Simulation summary

## half-Heusler LuNiBi [F4̄3m]
PBEsol results
polycrystalline P-wave velocity: 3.847 km s⁻¹
polycrystalline transverse sound velocity: 2.228 km s⁻¹
elastic-constant Debye temperature TD: 267.3 K

## WFe₂Al [I4/mmm]
PBE results
polycrystalline P-wave velocity: 5.938 km s⁻¹
polycrystalline transverse sound velocity: 3.304 km s⁻¹
elastic-constant Debye temperature TD: 470.2 K

## Ru₃Pt [Pm3̄m]
PET-OMat-S (machine-learned potential) results
polycrystalline P-wave velocity: 5.994 km s⁻¹
polycrystalline transverse sound velocity: 3.512 km s⁻¹
elastic-constant Debye temperature TD: 479.1 K

## B1 barium oxide
PET-OMat-S+D3(BJ) (machine-learned potential) results
polycrystalline P-wave velocity: 4.713 km s⁻¹
polycrystalline transverse sound velocity: 2.562 km s⁻¹
elastic-constant Debye temperature TD: 305.6 K
experiment: longitudinal speed of sound = 4.489 km/s (rock salt, 280 K, adiabatic, Hill average of single-crystal constants, ultrasonic pulse), transverse speed of sound = 2.476 km/s (rock salt, 296 K, adiabatic, Hill average of single-crystal constants, ultrasonic pulse), Debye temperature = 320 K

## B1 indium phosphide
PET-OMAD-S (machine-learned potential) results
polycrystalline P-wave velocity: 4.689 km s⁻¹
polycrystalline transverse sound velocity: 2.523 km s⁻¹
elastic-constant Debye temperature TD: 307.1 K
experiment: InP (zincblende, F-43m): longitudinal speed of sound = 5.13 km/s (300 K), transverse speed of sound = 3.103 km/s (300 K, one of two shear modes), Debye temperature = 321 K (0 K)

## ordered ZnSe₀.₇₅S₀.₂₅ [Pm3̄m]
MACE-MPA-0 (machine-learned potential) results
polycrystalline P-wave velocity: 4.532 km s⁻¹
polycrystalline transverse sound velocity: 2.478 km s⁻¹
elastic-constant Debye temperature TD: 310.3 K

## NaAu₃S₂ [Fd3̄m]
MACE-MPA-0 (machine-learned potential) results
remark: doubtful: the cell is unstable against strain in DFT
polycrystalline P-wave velocity: 1.866 km s⁻¹
polycrystalline transverse sound velocity: 0.331 km s⁻¹
elastic-constant Debye temperature TD: 40.90 K

## rock-salt cadmium sulfide [Fm3̄m]
CHGNet 0.3.0 (machine-learned potential) results
polycrystalline P-wave velocity: 4.094 km s⁻¹
polycrystalline transverse sound velocity: 1.661 km s⁻¹
elastic-constant Debye temperature TD: 203.5 K
experiment: CdS (P63mc): longitudinal speed of sound = 4.5 km/s (300 K), transverse speed of sound = 1.8 km/s (300 K); CdS (wurtzite, P63mc): Debye temperature = 219.32 K (from elastic constants)

## ordered Sr₀.₅Ca₀.₅MnO₃ [Fm3̄m]
MACE-MPA-0 (machine-learned potential) results
remark: not the ground state
polycrystalline P-wave velocity: 7.172 km s⁻¹
polycrystalline transverse sound velocity: 4.264 km s⁻¹
elastic-constant Debye temperature TD: 626.1 K

## Hf₅SiN₈ [F4̄3m]
PET-OMat-S (machine-learned potential) results
polycrystalline P-wave velocity: 5.854 km s⁻¹
polycrystalline transverse sound velocity: 3.054 km s⁻¹
elastic-constant Debye temperature TD: 438.3 K

## nickel [Fd3̄m]
r2SCAN results
remark: doubtful
polycrystalline P-wave velocity: 5.939 km s⁻¹
polycrystalline transverse sound velocity: 3.205 km s⁻¹
elastic-constant Debye temperature TD: 476.6 K
experiment: Ni (Fm-3m): transverse speed of sound = 3 km/s (isotropic), Debye temperature = 375 K (coarse-grained); Ni (phase not stated): longitudinal speed of sound = 6.04 km/s (bulk (plate) velocity)

## ordered Cd₂Sn₀.₅Si₀.₅O₄ [F4̄3m]
MACE-MPA-0 (machine-learned potential) results
polycrystalline P-wave velocity: 5.135 km s⁻¹
polycrystalline transverse sound velocity: 2.327 km s⁻¹
elastic-constant Debye temperature TD: 329.9 K

## alpha-germanium
GFN1-xTB (tight binding) results
polycrystalline P-wave velocity: 4.794 km s⁻¹
polycrystalline transverse sound velocity: 2.591 km s⁻¹
elastic-constant Debye temperature TD: 296.9 K
experiment: longitudinal speed of sound = 5400 m/s (low frequency), transverse speed of sound = 3.2 km/s (cubic), Debye temperature = 378 K (diamond)

## C15 ScAl₂
PBEsol results
polycrystalline P-wave velocity: 7.875 km s⁻¹
polycrystalline transverse sound velocity: 4.890 km s⁻¹
elastic-constant Debye temperature TD: 614.8 K

## YIn₃N₄ [Pm3̄m]
PET-OMAD-S (machine-learned potential) results
polycrystalline P-wave velocity: 6.143 km s⁻¹
polycrystalline transverse sound velocity: 3.597 km s⁻¹
elastic-constant Debye temperature TD: 503.5 K

## RbLiTa2O6 [Fm-3m], at 2.5 GPa
PET-OMat-S (machine-learned potential) results
polycrystalline P-wave velocity: 7.087 km s⁻¹
polycrystalline transverse sound velocity: 4.086 km s⁻¹
elastic-constant Debye temperature TD: 577.7 K

## CaAu₂Cd [Fm3̄m]
PET-OMat-S (machine-learned potential) results
polycrystalline P-wave velocity: 2.826 km s⁻¹
polycrystalline transverse sound velocity: 1.241 km s⁻¹
elastic-constant Debye temperature TD: 149.2 K

## cadmium telluride [Fm3̄m], in the MnTe lattice
MACE-MPA-0 (machine-learned potential) results
polycrystalline P-wave velocity: 4.171 km s⁻¹
polycrystalline transverse sound velocity: 1.844 km s⁻¹
elastic-constant Debye temperature TD: 214.1 K
experiment: unstrained CdTe (F-43m): longitudinal speed of sound = 3.08 km/s, Debye temperature = 160 K (calorimetric, limit T to 0 K); unstrained CdTe (zincblende, F-43m): transverse speed of sound = 1.7 km/s (300 K)

## α-strontium disilicide
PET-OMat-S (machine-learned potential) results
polycrystalline P-wave velocity: 5.396 km s⁻¹
polycrystalline transverse sound velocity: 2.977 km s⁻¹
elastic-constant Debye temperature TD: 344.7 K
experiment: Debye temperature = 380 K (polycrystal, from elastic constants, quoted from Hashimoto et al.)

## C15 MgZn₂
PET-OMAD-S (machine-learned potential) results
polycrystalline P-wave velocity: 4.588 km s⁻¹
polycrystalline transverse sound velocity: 2.539 km s⁻¹
elastic-constant Debye temperature TD: 335.1 K

## CoCu3 [Cmmm]
PBEsol results
polycrystalline P-wave velocity: 5.415 km s⁻¹
polycrystalline transverse sound velocity: 2.745 km s⁻¹
elastic-constant Debye temperature TD: 411.0 K

## wurtzite GaAs [P63mc]
LDA results
polycrystalline P-wave velocity: 4.990 km s⁻¹
polycrystalline transverse sound velocity: 2.848 km s⁻¹
elastic-constant Debye temperature TD: 334.7 K
experiment: GaAs (F-43m): longitudinal speed of sound = 5.24 km/s, transverse speed of sound = 3.35 km/s (single crystal, 300 K, piezoelectrically active shear mode); GaAs (cubic, F-43m): Debye temperature = 344 K

## cubic germanium monosulfide [Fm3̄m]
PET-OMat-S (machine-learned potential) results
polycrystalline P-wave velocity: 5.130 km s⁻¹
polycrystalline transverse sound velocity: 2.941 km s⁻¹
elastic-constant Debye temperature TD: 357.8 K

## rock-salt indium arsenide
revTPSS results
polycrystalline P-wave velocity: 3.962 km s⁻¹
polycrystalline transverse sound velocity: 1.976 km s⁻¹
elastic-constant Debye temperature TD: 233.1 K
experiment: InAs (F-43m): longitudinal speed of sound = 4.2 km/s, transverse speed of sound = 2.35 km/s, Debye temperature = 262 K

## face-centered cubic palladium
MACE-MPA-0 (machine-learned potential) results
polycrystalline P-wave velocity: 4.215 km s⁻¹
polycrystalline transverse sound velocity: 2.016 km s⁻¹
elastic-constant Debye temperature TD: 270.6 K
experiment: longitudinal speed of sound = 4.68 km/s, transverse speed of sound = 1900 m/s (fcc), Debye temperature = 275 K

## AgAl₃ [Pm3̄m]
EAM (force field) results
polycrystalline P-wave velocity: 5.319 km s⁻¹
polycrystalline transverse sound velocity: 2.420 km s⁻¹
elastic-constant Debye temperature TD: 317.8 K

## antifluorite magnesium germanide [Fm3̄m]
PBE+D3 results
polycrystalline P-wave velocity: 5.955 km s⁻¹
polycrystalline transverse sound velocity: 3.758 km s⁻¹
elastic-constant Debye temperature TD: 444.6 K
experiment: Debye temperature = 363 K

## TaMnCoAl [F4̄3m]
SevenNet-0 (machine-learned potential) results
polycrystalline P-wave velocity: 5.183 km s⁻¹
polycrystalline transverse sound velocity: 2.340 km s⁻¹
elastic-constant Debye temperature TD: 331.2 K

## L12 Ni3Pt [Pm-3m]
SevenNet-l3i5 (machine-learned potential) results
polycrystalline P-wave velocity: 4.981 km s⁻¹
polycrystalline transverse sound velocity: 2.458 km s⁻¹
elastic-constant Debye temperature TD: 357.4 K

## MoRu₂Al [Fm3̄m]
MACE-MPA-0 (machine-learned potential) results
polycrystalline P-wave velocity: 6.243 km s⁻¹
polycrystalline transverse sound velocity: 2.769 km s⁻¹
elastic-constant Debye temperature TD: 383.4 K

## Rb₂BiNbO₆ [Fm3̄m]
PET-OMAD-S (machine-learned potential) results
polycrystalline P-wave velocity: 6.221 km s⁻¹
polycrystalline transverse sound velocity: 3.710 km s⁻¹
elastic-constant Debye temperature TD: 507.3 K

## fcc copper
PBEsol results
remark: doubtful
polycrystalline P-wave velocity: 5.241 km s⁻¹
polycrystalline transverse sound velocity: 2.564 km s⁻¹
elastic-constant Debye temperature TD: 382.6 K
experiment: longitudinal speed of sound = 4660 m/s, or 4.66 km/s (sheet, grade M-1, acoustic wave velocities), transverse speed of sound = 2.325 km/s (polycrystal, 295 K), Debye temperature = 343 K (compiled low-temperature limit)